First-principles data

PET-OMat-S+D3(BJ) (machine-learned potential) run on PHF2 (P212121), -2.25% biaxial strain in the (001) plane finished: volume = 12 Å³ per atom
PET-MAD-S 1.6 (machine-learned potential) run on hexagonal W₂MoN₃ (P-6m2), biaxially strained by +2% in the (0001) plane (remark: without LO-TO splitting) finished: highest zone-center phonon frequency = 495 cm⁻¹
PBE run on rhombohedral InAlSb₂ (R3m), pressure: 1 GPa finished: lattice constant a = 4.511 Å, lattice constant c = 22.12 Å, density = 4.924 g/cm³, mean distance to the nearest neighbour = 2.720 Å, shortest distance from Sb to its first shell of neighbours = 2.673 Å, longest distance from Sb to its first shell of neighbours = 2.845 Å
r2SCAN+D3(BJ) run on cubic Li₂CuAs (Fm-3m) (remark: without LO-TO splitting) finished: highest zone-center phonon frequency = 412 cm⁻¹
PBE run on hexagonal TaGe (P6₃/mmc) (remark: without LO-TO splitting) finished: highest zone-center phonon frequency = 292 cm⁻¹
PBE run on monoclinic SiPSe₃ (P2₁/c) finished: mean distance from the Si site to its 5 nearest neighbours = 2.901 Å
PBE+D3(BJ) run on hexagonal gallium(II) sulfide, biaxially strained by -1.5% in the (0001) plane finished: lattice constant a = 3.533 Å, lattice constant c = 15.52 Å, density = 4.029 g/cm³, mean distance to the nearest neighbour = 2.325 Å, shortest distance from S to its first shell of neighbours = 2.325 Å, longest distance from S to its first shell of neighbours = 2.325 Å [measured: unstrained GaS (GaS type, P63/mmc): a = 3.585 Å; unstrained GaS (P63/mmc): density 3.864 g/cm³]
PBE0 run on rhombohedral Nd₂AlGaO₆ (R-3), pressure: 15 GPa finished: theoretical band gap = 6.2 eV
PBE run on monoclinic HfGe₂Si₃N₈ (Pm), biaxially strained by +1.6% in the (100) plane finished: theoretical band gap = 2.7 eV
PBE0 run on zinc-blende hafnium carbide (F-43m) finished: theoretical smallest direct gap = 1.554 eV
PBEsol run on tetragonal B₂SbAs (P-4m2) finished: elastic Debye temperature = 549.3 K
PBEsol run on orthorhombic Cs₂HgTe₂ (Pbam) finished: lowest optical phonon at the zone centre (negative if imaginary) = 14.84 cm⁻¹, mean electronic relative permittivity = 4.798, long-wavelength refractive index (mean over directions) = 2.191
LDA run on cubic NbFeCoSi (F-43m) finished: density of states within about 0.2 eV of the Fermi level = 0.395 states/eV per atom, mean Fermi velocity = 2.254 10⁵ m/s, spin polarisation near the Fermi level = 59.05 %, largest spin moment on one atom = 1.118 μB
PBEsol run on orthorhombic Ru₂CuAl (Pmn2₁), biaxially strained by +4.5% in the (001) plane finished: volume = 14 Å³ per atom
vdW-DF-C09 run on zinc-blende ZnO finished: volume = 12 Å³ per atom [measured: ZnO (P63mc): volume 11.90 Å³/atom (298 K, diffraction)]
PBE run on monoclinic GaAl₂AsSb₂ (Pm), +1.5% shear, axes [010] and [100] finished: hole mass (harmonic mean over directions) = 0.263 m_e, energy relative to the unstrained cell = 0.780 meV/atom, shear stress = 0.596 GPa
rev-vdW-DF2 run on monoclinic SnGeSSe (Pm) finished: lattice constant a = 8.837 Å, lattice constant b = 3.943 Å, lattice constant c = 11.11 Å, density = 5.186 g/cm³, mean distance to the nearest neighbour = 2.581 Å, β of the conventional cell = 90.11 °
r2SCAN run on cubic gold (Fm-3m), biaxially strained by +3% in the (001) plane finished: density of states within about 0.2 eV of the Fermi level = 0.272 states/eV per atom, mean Fermi velocity = 14.30 10⁵ m/s
SevenNet-l3i5 (machine-learned potential) run on InGaNSb (R3m), +2.4% biaxial strain in the (10-10) plane, other dimensions held finished: energy relative to the unstrained cell = 10.39 meV/atom, mean in-plane stress, positive in tension = 2.902 GPa
PET-OMat-S (machine-learned potential) run on tetragonal lead titanate, biaxially strained by -2.4% in the (100) plane finished: volume = 14 Å³ per atom [measured: unstrained PbTiO3 (P4mm): volume 12.66 Å³/atom (90 K, diffraction)]
r2SCAN run on AlZrCN (P4/mmm) finished: lowest optical phonon at the zone centre (negative if imaginary) = -109.2 cm⁻¹
PBEsol run on rhombohedral yttrium orthoaluminate (R-3c), biaxially strained by -0.5% in the (0001) plane finished: energy relative to the unstrained cell = 0.900 meV/atom, mean in-plane stress, positive in tension = -2.535 GPa
PBE run on trigonal GaAl₂As₃ (P3m1) finished: theoretical band gap = 1.1 eV
SevenNet-0 (machine-learned potential) run on monoclinic NbAsP (Cm), -2.25% strain applied along the [010] axis finished: volume = 17 Å³ per atom
PBEsol run on orthorhombic ZrTi₃Si₄ (Pmmm) (remark: doubtful: it includes the strain energy of another functional's geometry) finished: formation energy = -0.6 eV per atom
PBE run on tetragonal Sr₂SnNbO₆ (P4/mmm) finished: volume = 14 Å³ per atom
SCAN run on bismuth-V finished: volume = 30 Å³ per atom [measured: Bi (R-3m): volume 34.99 Å³/atom (4 K, diffraction)]
PBEsol run on rhombohedral RhNi₄ (R-3m) finished: density of states within about 0.2 eV of the Fermi level = 1.583 states/eV per atom, spin polarisation near the Fermi level = -61.56 %, largest spin moment on one atom = 0.805 μB
PBEsol run on α-cesium chloride finished: lattice constant a = 4.063 Å, density = 4.169 g/cm³, mean distance to the nearest neighbour = 3.518 Å, shortest distance from Cl to its first shell of neighbours = 3.518 Å, longest distance from Cl to its first shell of neighbours = 3.518 Å [measured: a = 4.11 Å (CsCl type, 298 K), density 3.988 g/cm³ (CsCl structure, 298 K, X-ray density, X-ray diffraction)]
LDA run on Sn3N4 (P31c) (remark: doubtful) finished: hole mass (harmonic mean over directions) = 1.491 m_e
PBE run on gallium selenide, 2D sheet, +1.5% in-plane uniaxial strain perpendicular to the shortest lattice vector finished: ionization potential = 5.8 eV
PBEsol run on CrGe2S3 (Immm) finished: volume = 18 Å³ per atom